DFT results

As2In4NSb (No. 25) / DFT (PBEsol) / formation energy 0.0 eV/atom
Sn2ZrSe5Te (Cm) / r2SCAN+rVV10 (remark: doubtful: it includes the strain energy of another functional's geometry) / formation energy -0.7 eV/atom
ClH2Lu (No. 166) / r2SCAN+D3(BJ) / formation energy -1.4 eV/atom
La2Pt2Hg (Immm) / MS-B86bl (remark: doubtful: it includes the strain energy of another functional's geometry) / formation energy -0.9 eV/atom
In3GaSb2As2 (P3m1) / HSE06 hybrid DFT (remark: doubtful: it includes the strain energy of another functional's geometry) / formation energy -0.2 eV/atom
BeMgS4Zn2 (No. 156) / PET-OMat-S (machine-learned potential) / formation energy -1.0 eV/atom
Na3S2Se2V (No. 42) / RPA@r2SCAN / formation energy -1.1 eV/atom
Br6NiPd (No. 148) / r2SCAN meta-GGA (remark: not the ground state) / formation energy -0.5 eV/atom
Co4FeRh (No. 38) / DFT-LDA (remark: doubtful: it includes the strain energy of another functional's geometry) / formation energy 0.1 eV/atom
CuRhZr4 (No. 65) / rMS-RPBEl / formation energy -0.4 eV/atom
CdO (No. 176) / DFT-LDA (remark: doubtful: it includes the strain energy of another functional's geometry) / formation energy -1.1 eV/atom; vs expt.: CdO (Fm-3m): formation enthalpy = -258.4 kJ/mol (298 K, Kubaschewski thermochemical tables)
Ba3Ti2S6 (I4/mmm) / optB88-vdW (remark: doubtful: it includes the strain energy of another functional's geometry) / formation energy -2.0 eV/atom
Ta2Mo4C3N3 (P3m1) / HSE06 hybrid DFT / formation energy -0.4 eV/atom
AgBiF2Se (No. 63) / r2SCAN meta-GGA / formation energy -1.4 eV/atom
Ti6BSi2 (P-62m) / MACE-MPA-0 (machine-learned potential) / formation energy -0.7 eV/atom
MoPd (No. 51) / r2SCAN meta-GGA / formation energy 0.0 eV/atom